First-principles data

- face-centered cubic Pb: DFT (LDA) atomic volume 29 A^3/atom [lab value: volume 30.32 Å³/atom (diffraction)]
- NaAg2AlF6 (sodium silver aluminum fluoride) (R-3): MS-B86bl atomic volume 13 A^3/atom
- BeCd3Te4 (beryllium cadmium telluride) (I-42m): DFT-HSE06 atomic volume 31 A^3/atom
- K3BiSe4 (Cmmm): DFT-PBEsol atomic volume 30 A^3/atom
- rhombohedral InSe, ε_biax = -1% in the (0001) plane: HSE06+D3(BJ) atomic volume 28 A^3/atom
- Al3As2In2Sb3 (Imm2): PET-MAD-S 1.6 (machine-learned potential) atomic volume 29 A^3/atom
- GeInSbTe4 (R3m): vdW-DF2 atomic volume 36 A^3/atom
- Bi2SbSc3 (P-3m1): DFT (LDA) atomic volume 25 A^3/atom
- intermetallic LaCdZnAl2 (I-4m2): SOGGA atomic volume 21 A^3/atom
- intermetallic LaMgZn2 (Amm2): r²SCAN+SOC atomic volume 23 A^3/atom
- Ag2CsKS4Zr (P2), ε_biax = +2.4% in the (010) plane: DFT-PBEsol atomic volume 28 A^3/atom
- intermetallic SrHg (Pm-3m): PET-OMat-S (machine-learned potential) atomic volume 32 A^3/atom [lab value: volume 30.16 Å³/atom (diffraction)]